At the DFT (PBEsol) level, tetragonal Nb<sub>5</sub>Mn<sub>4</sub>Ru [P4/mmm] ((001)-plane biaxial strain: +1%) shows a volume of 14.4 Å3/atom. At the DFT (PBEsol) level, orthorhombic SiO<sub>2</sub> [P2<sub>1</sub>2<sub>1</sub>2<sub>1</sub>] ((010)-plane biaxial strain: -1%) shows a volume of 14.6 Å3/atom. Measurements on unstrained SiO2 (P3121) find a volume of 12.58 Å³/atom (diffraction). At the DFT (PBEsol) level, orthorhombic MgPd<sub>3</sub> [Pmmn] (under an applied pressure of 12 GPa) shows a volume of 14.0 Å3/atom. According to SG4, cubic Zn<sub>7</sub>Al [Fm-3m] has a volume of 14.5 Å3/atom. At the PBE0 level, orthorhombic MgZnGa<sub>2</sub>Al<sub>2</sub>O<sub>8</sub> [Imm2] ((001)-plane biaxial strain: -1%) shows a calculated direct gap E<sub>g</sub>,dir of 6.227 eV and a median energy of optical transitions of 14.26 eV. According to r2SCAN+D3(BJ), VWS3Se [P3m1] (at 6 GPa) has a volume of 16.7 Å3/atom. According to EAM (force field), monoclinic Ag<sub>2</sub>CoAu<sub>9</sub> [C2/m] has a bulk modulus K of 163 GPa. At the DFT (PBEsol) level, Co2NiAl5 [I4mm] (-2.4% uniaxial strain along [100]) shows a volume of 12.4 Å3/atom. At the hybrid DFT (HSE06) level, Cu2MnGeS4 [I-42m] (+2% biaxial strain in the (001) plane, other dimensions held) shows a magnetization M of 0.62 Bohr magnetons per atom. According to DFT (r2SCAN), trigonal Lu<sub>2</sub>CN<sub>2</sub>O<sub>2</sub> [P-3m1] has a bulk modulus K of 139 GPa. According to r2SCAN+rVV10, tetragonal Mg<sub>4</sub>Ta<sub>2</sub>Pd<sub>3</sub>Pt<sub>3</sub> [P4/mmm] has a formation enthalpy of -0.68 eV per atom. At the optB86b-vdW level, orthorhombic FeNi<sub>7</sub>B<sub>4</sub> [Cmm2] shows a magnetization M of 0.16 Bohr magnetons per atom. At the DFT (r2SCAN) level, monoclinic LaAlHfO<sub>5</sub> [C2/c] shows a CBM effective mass of 0.68 m₀. At the DFT (r2SCAN) level, tetragonal Ni<sub>12</sub>AlSb<sub>3</sub> [P4/mmm] (constrained to the Ni<sub>12</sub>AlAs<sub>3</sub> lattice) shows a bulk modulus K of 290 GPa. At the TM level, tetragonal MgSc<sub>3</sub>Ni<sub>2</sub> [P4/mmm] (remark: doubtful: it includes the strain energy of another functional's geometry) shows a formation enthalpy of -0.30 eV per atom. According to WC, orthorhombic Ti<sub>6</sub>NbAl<sub>5</sub> [Cmmm] has a calculated E<sub>gap</sub> of 0.00 eV. According to PBE0-1/3, tetragonal Zn<sub>3</sub>Se<sub>2</sub>Te [I-4m2] (uniaxial strain ε = +1% along [100]) has a threshold energy for strong absorption (10 per micrometer) of 4.314 eV, a R at 589 nm of 17.98 %, a refractive index at 589 nm of 2.472, an extinction coefficient k at 589 nm of 0.000, a refractive index at 193 nm of 3.085 and an extinction coefficient k at 193 nm of 1.208. At the hybrid DFT (HSE06) level, Sr2Y2O5 [P4/mmm] (remark: doubtful: it includes the strain energy of another functional's geometry) shows a formation enthalpy of -3.13 eV per atom. At the r2SCAN+rVV10 level, HfMoVTe6 [P3m1] shows a formation enthalpy of -0.47 eV per atom. According to DFT (r2SCAN), PbHgSeTe [P4mm] has a volume of 29.6 Å3/atom. At the DFT (r2SCAN) level, tetragonal Mg<sub>2</sub>HgZnS<sub>4</sub> [I-42m] (strained +1.5% in shear between [100] and [001]) shows a CBM effective mass of 0.22 m₀. According to DFT (PBEsol), cubic BaSrAgBi [F-43m] ((111)-plane biaxial strain: -1%) has an E<sub>strain</sub> of 1.433 meV per atom and a ⟨σ<sub>∥</sub>⟩ (tension positive) of -0.636 GPa. According to DFT (r2SCAN), monoclinic Ti<sub>2</sub>WAl<sub>2</sub> [C2/m] (under an applied pressure of 5 GPa) has a longest Ti–X distance (X = first-shell neighbor) of 3.302 angstrom and a volumetric change of -3.177 %. According to DFT (r2SCAN), orthorhombic NiGe [Pnma] (-1% biaxial strain in the (001) plane) has a longest Ni–X distance (X = first-shell neighbor) of 2.832 angstrom and a strain along the (001) plane normal of 1.032 %. According to PET-OMat-S (machine-learned potential), cubic ScRuCuSn [F-43m] (constrained to the ScCoCuSn lattice) has a shear modulus (VRH average) of 34.06 GPa, a VRH Young's modulus of 95.79 GPa, an elastic tensor component C<sub>11</sub> of 181.5 GPa, an elastic tensor component C<sub>12</sub> of 165.0 GPa, an elastic tensor component C<sub>44</sub> of 78.32 GPa and a ν (Hill average) of 0.406. At the GW (G0W0@HSE06) level, Ag3PS4 [I-42m] (-3% biaxial strain in the (001) plane) shows a calculated direct gap E<sub>g</sub>,dir of 2.759 eV. When unstrained Ag3PS4 (Pmn21) is measured, the band gap is 2.43 eV (powder, diffuse reflectance). According to TM, Pd2AgSn [P4/mmm] has a mean density of states in a window of roughly ±0.2 eV centred on E<sub>F</sub> of 0.552 states/eV per atom and a Fermi velocity averaged over the Fermi surface of 5.139 10⁵ m/s. At the BEEF-vdW level, orthorhombic TaMoTe<sub>4</sub> [Amm2] shows a volume of 27.9 Å3/atom. According to LAK, tetragonal TiAuIn<sub>2</sub> [P4/mmm] has a formation enthalpy of -0.18 eV per atom. According to DFT (r2SCAN), orthorhombic AlO [Imm2] (remark: doubtful) has a CBM effective mass of 0.70 m₀. At the PET-MAD-S 1.6 (machine-learned potential) level, tetragonal Cs<sub>2</sub>GeCl<sub>2</sub>At<sub>2</sub> [I4/mmm] shows a min. optical phonon freq. at Γ (imag. as negative) of -153.8 1/cm. According to DFT (PBEsol), 15R-ZnS (uniaxial strain ε = +1.5% along [0001]) has a CBM effective mass of 0.17 m₀. Experiment gives unstrained ZnS (phase not stated) an electron mass of 0.28 m_e (300 K).